Within optB86b-vdW, CdTc2O8 (P-3m1) is found to have a computed band-gap energy of 3.31 eV.

Within r2SCAN+U, O11Sr4V4 (Pm) is found to have a computed band-gap energy of 0.43 eV.

SrZnO2 (I-4m2) was studied in DFT (r2SCAN), where its computed band-gap energy equals 3.11 eV. Experiment gives SrZnO2 (Pnma) a band gap of 3.95 eV (nanostructure, optical absorption edge).

BH2N (Pmma) was studied in hybrid DFT (HSE06), where its computed band-gap energy equals 4.15 eV.

Within hybrid DFT (HSE06), Al2BeLa2O7 (P-42_1m) is found to have a computed band-gap energy of 6.15 eV.

Within r2SCAN+rVV10, CsI7Sb2 (Fmm2) is found to have a computed band-gap energy of 0.90 eV.

Within DD-r2SCANH with spin-orbit coupling, BaHg2Te3 (P-62m) is found to have a computed band-gap energy of 1.44 eV.

Within DFT (r2SCAN), Mg5Al15O3 (P4/mmm) is found to have a computed band-gap energy of 0.00 eV.

O4SnTi (Cmmm) was studied in DD-r2SCANH with spin-orbit coupling, where its computed band-gap energy equals 3.95 eV.

Within r2SCAN+rVV10, CsCl-type CuLu is found to have a computed band-gap energy of 0.00 eV.

Within DFT (r2SCAN), PtS (P4_2/mmc) is found to have a computed band-gap energy of 0.79 eV. Experimentally, it has an optical gap of 0.8 eV (298 K).

Within r2SCANh, HPC-Bi2O3 is found to have a computed band-gap energy of 2.58 eV. Experimentally, Bi2O3 (α, monoclinic, P21/c) has a band gap of 2.85 eV.

C2H4B7N7 (Pm) was studied in DD-RSH-CAM, where its computed band-gap energy equals 7.07 eV.

Within r2SCANh, La2Bi4O9 (C2) is found to have a computed band-gap energy of 2.59 eV.

Within DFT (r2SCAN), Ba4Ge2N6Sr (Cc) is found to have a computed band-gap energy of 1.76 eV.

Within hybrid DFT (HSE06), N3O2TaTi2 (Cmcm) is found to have a computed band-gap energy of 2.22 eV.

Within DFT (r2SCAN), NbSeSi (P4/nmm) is found to have a computed band-gap energy of 0.00 eV.

AgBa3GaTe5 (Pnma) was studied in hybrid DFT (HSE06), where its computed band-gap energy equals 1.83 eV.

Within DFT (r2SCAN), BaBeNd2O5 (I4/mcm) (remark: 4f levels left out) is found to have a computed band-gap energy of 4.05 eV.

F8SSi (R3) was studied in hybrid DFT (HSE06), where its computed band-gap energy equals 7.12 eV.

Within r2SCAN+rVV10, BiCa6N2Sb (Fm-3m) is found to have a computed band-gap energy of 0.71 eV.

Within DFT (r2SCAN), Lu2O7Pb4 (Aem2) (no spin) is found to have a computed band-gap energy of 2.34 eV.

Within hybrid DFT (HSE06), B4LuW (Cmmm) is found to have a computed band-gap energy of 0.00 eV.

As5Si7 (P2/m) was studied in DFT (r2SCAN), where its computed band-gap energy equals 1.41 eV.

Sr2AuO3 (Immm) was studied in DFT (r2SCAN), where its computed band-gap energy equals 0.00 eV.

Within DD-r2SCANH with spin-orbit coupling, FeHfTe (F-43m) is found to have a computed band-gap energy of 1.63 eV.

WRe8Ir (Amm2) was studied in DFT (r2SCAN), where its computed band-gap energy equals 0.00 eV.

Within DD-RSH-CAM, Al2O3 (Cmc2_1) is found to have a computed band-gap energy of 8.93 eV. In the lab, Al2O3 (phase not stated) shows a band gap of 8.7 eV.

Within r2SCANh, NaNbO3 (R-3c) is found to have a computed band-gap energy of 5.39 eV. Experimentally, NaNbO3 (perovskite, Pbcm) has a band gap of 3.3 eV.

O6Sc10Se9 (C2/m) was studied in hybrid DFT (HSE06), where its computed band-gap energy equals 1.46 eV.

YF3 (P-3c1) was studied in hybrid DFT (HSE06), where its computed band-gap energy equals 10.02 eV.

Br5Sn2Tl (I4/mcm) was studied in hybrid DFT (HSE06), where its computed band-gap energy equals 2.99 eV.